Calculations on monoclinic SrLaAgZn (No. 6) (Pm order with 50% unlike pairs) with HSE06 (remark: doubtful: it includes the strain energy of another functional's geometry) yield a total-energy difference E − E(ordered Amm2) of 0.563 meV per atom. Calculations on monoclinic Sr₂Bi₂O₂Se₃ (No. 12) (at 2 GPa) with PBEsol yield a computed band gap of 0.97 eV. With r2SCAN, we obtain for orthorhombic ordered Sn₀.₅Ge₀.₅S₀.₂₅Se₀.₇₅ (No. 65) a cell length a of 8.157 Å, a b lattice parameter of 11.61 Å, a unit cell dimension c of 4.077 Å, a density of 5.608 g cm⁻³ and an average nearest-neighbor distance of 2.864 Å. With PET-OMat-S (machine-learned potential), we obtain for Ba3HfMn2O9 (P-3m1) an atomic volume of 13.2 Å³/atom. With OFR2, we obtain for tetragonal In₂SnTe (No. 122) (remark: doubtful: it includes the strain energy of another functional's geometry) a formation energy from the elements of -0.18 eV per atom. Calculations on AgI3 (R-3m) with GFN1-xTB (tight binding) yield an atomic volume of 38.3 Å³/atom. Calculations on rhombohedral PdCu₂In₂ (No. 166) with PBEsol yield an electronic density of states near the Fermi level (within about 0.2 eV) of 0.260 states/eV per atom. With PBEsol, we obtain for tetragonal CaSc₂Pt₃ (No. 123) (+1.5% uniaxial strain along [001]) a computed band gap of 0.00 eV. Calculations on tetragonal NiCu₄Al₂ (No. 107) with BEEF-vdW yield a computed band gap of 0.00 eV. With SevenNet-0 (machine-learned potential), we obtain for rhombohedral Ba₂CoB₂O₆ (No. 166) (+2.4% biaxial strain in the (0001) plane) an elastic strain energy of 11.78 meV per atom and a half-trace of the in-plane stress tensor (compression negative) of 5.944 GPa. When Cu3SbS4 (I-42m) is measured, the volume is 19.49 Å³/atom (diffraction). With r2SCAN, we obtain for Cu3SbS4 (Amm2) (Ima2 order) (remark: doubtful: a label or description may not fit the structure that was computed) an atomic volume of 18.6 Å³/atom. Calculations on LaFCl2 (R3m) (at 4 GPa) with HSE06+BSE (remark: doubtful) yield an E_B of the lowest-lying direct exciton of 1.049 eV, an E_opt (first bright exciton) of 4.801 eV and a refractive index n at 589 nm with electron-hole interaction of 1.955. Calculations on orthorhombic ordered GaSbP₁.₂₅As₀.₇₅ (No. 25) with PET-OMat-S (machine-learned potential) (remark: without LO-TO splitting) yield an ω_max(Γ) of 297 1/cm. Calculations on hexagonal ZrSn₂ (No. 181) with WC yield an electronic density of states near the Fermi level (within about 0.2 eV) of 0.441 states/eV per atom. With PBEsol, we obtain for tetragonal BaNiPb₃ (No. 107) a C33 of 82.50 GPa, a C44 of 20.83 GPa, a Poisson's ratio ν_H in the Hill approximation of 0.306, a polycrystalline longitudinal elastic wave velocity v_l of 2.944 km/s, a polycrystalline transverse sound velocity of 1.557 km/s and a Debye temperature from elastic constants of 172.2 K. Calculations on monoclinic MgLaNi (No. 12) (at 2 GPa) with AM05 yield an electronic density of states near the Fermi level (within about 0.2 eV) of 0.717 states/eV per atom.